Simulation summary

InGa2AlSb4 (space group Cm) / SevenNet-0 (machine-learned potential) (remark: without LO-TO splitting) / highest Γ-point phonon frequency: 285 cm^-1
ordered Ca$_{0.5}$Sr$_{0.5}$O$_2$ (space group I422) / vdW-DF2 (remark: without LO-TO splitting) / highest Γ-point phonon frequency: 737 cm^-1
PbSrNb$_2$O$_6$ (space group I$\bar{4}$2m) / MACE-MPA-0 (machine-learned potential) (remark: without LO-TO splitting) / highest Γ-point phonon frequency: 596 cm^-1
Cd2AsI, sheet / PET-OMat-S (machine-learned potential) (remark: without LO-TO splitting) / highest Γ-point phonon frequency: 200 cm^-1
CrVPt$_2$Cd$_2$ (space group R3m) / PET-OMat-S (machine-learned potential) (remark: not the ground state; without LO-TO splitting) / highest Γ-point phonon frequency: 191 cm^-1
AlBNAs (space group R3m), -2.25% biaxial strain in the (0001) plane / CHGNet 0.3.0 (machine-learned potential) (remark: without LO-TO splitting) / highest Γ-point phonon frequency: 564 cm^-1
YAl$_4$N$_5$ (space group I4/m) / PBEsol (remark: without LO-TO splitting) / highest Γ-point phonon frequency: 744 cm^-1
ReSSe (space group R3m) / LDA (remark: without LO-TO splitting) / highest Γ-point phonon frequency: 375 cm^-1
WMoSe4, sheet, +1.6% uniaxial strain along a shortest lattice vector / Stillinger-Weber (force field) (remark: without LO-TO splitting) / highest Γ-point phonon frequency: 392 cm^-1
GdPtSb (space group F-43m) / PBEsol (remark: without LO-TO splitting) / highest Γ-point phonon frequency: 151 cm^-1
CuAu-ordered In$_{0.5}$Ga$_{0.5}$P (space group P$\bar{4}$m2) / LDA (remark: without LO-TO splitting) / highest Γ-point phonon frequency: 347 cm^-1 [expt.: In0.5Ga0.5P (alloy, F-43m): highest zone-centre phonon = 372 cm⁻¹ (infrared transmission)]
Cs4SnS4 (space group P-43m), +3.6% biaxial strain in the (001) plane / PBEsol (remark: without LO-TO splitting) / highest Γ-point phonon frequency: 316 cm^-1
Mg2ZnO3 (space group P-3m1) / PET-OMat-S (machine-learned potential) (remark: without LO-TO splitting) / highest Γ-point phonon frequency: 596 cm^-1
palladinite (palladium oxide) / AM05 (remark: without LO-TO splitting) / highest Γ-point phonon frequency: 594 cm^-1 [expt.: highest zone-centre phonon = 651 cm⁻¹ (B1g, highest of Raman-active modes only, Raman scattering)]
ordered NiGe$_{0.5}$Si$_{0.5}$ (space group P2$_1$/m) / SevenNet-0 (machine-learned potential) (remark: without LO-TO splitting) / highest Γ-point phonon frequency: 352 cm^-1
WNiAl2 (space group Fm-3m) / MACE-MPA-0 (machine-learned potential) (remark: without LO-TO splitting) / highest Γ-point phonon frequency: 322 cm^-1
GaKO$_2$ (space group P6$_3$/mmc) / SevenNet-0 (machine-learned potential) (remark: without LO-TO splitting) / highest Γ-point phonon frequency: 551 cm^-1
O3-NaScO$_2$ (space group R$\bar{3}$m) / PBE (remark: without LO-TO splitting) / highest Γ-point phonon frequency: 518 cm^-1
SnSSe, sheet, -1.2% biaxial strain in its plane / rev-vdW-DF2 (remark: without LO-TO splitting) / highest Γ-point phonon frequency: 318 cm^-1
InAlAsSb (space group P3m1), +1% uniaxial strain along [11-20], other dimensions held / PET-OMat-S+D3(BJ) (machine-learned potential) (remark: without LO-TO splitting) / highest Γ-point phonon frequency: 298 cm^-1
ordered BaHf$_{0.5}$Zr$_{0.5}$O$_3$ (space group P4/mmm), pressure: 4.5 GPa / PBEsol (remark: without LO-TO splitting) / highest Γ-point phonon frequency: 766 cm^-1
CsNO (space group Amm2) / PBEsol (remark: without LO-TO splitting) / highest Γ-point phonon frequency: 1469 cm^-1
TaMo$_2$WAs$_6$ (space group Cm) / PET-MAD-S 1.6 (machine-learned potential) (remark: without LO-TO splitting) / highest Γ-point phonon frequency: 295 cm^-1
InGaAl4Sb6 (space group P3m1) / PET-OMat-S (machine-learned potential) (remark: without LO-TO splitting) / highest Γ-point phonon frequency: 314 cm^-1
Al$_4$NP$_2$Sb (space group P$\bar{4}$m2) / PET-OMAD-S (machine-learned potential) (remark: without LO-TO splitting) / highest Γ-point phonon frequency: 490 cm^-1
pyrite-type magnesium ditelluride (space group Pa$\bar{3}$), (111) plane strained biaxially by +1.5% / LDA (remark: without LO-TO splitting) / highest Γ-point phonon frequency: 233 cm^-1
TeMoSe6 (space group Pmm2) / PBE (remark: without LO-TO splitting) / highest Γ-point phonon frequency: 393 cm^-1
ordered BeZnS$_{1.5}$Se$_{0.5}$ (space group P3m1) / SevenNet-0 (machine-learned potential) (remark: without LO-TO splitting) / highest Γ-point phonon frequency: 589 cm^-1
AlBN2 (space group P3m1) / CHGNet 0.3.0 (machine-learned potential) (remark: without LO-TO splitting) / highest Γ-point phonon frequency: 964 cm^-1
Al$_2$GaBNAs$_3$ (space group Amm2) / SevenNet-0 (machine-learned potential) (remark: without LO-TO splitting) / highest Γ-point phonon frequency: 607 cm^-1
LiInO2 (space group I41/amd), +1.2% biaxial strain in the (001) plane / PBE (remark: without LO-TO splitting) / highest Γ-point phonon frequency: 501 cm^-1
cubic tantalum carbide / r2SCAN (remark: without LO-TO splitting) / highest Γ-point phonon frequency: 534 cm^-1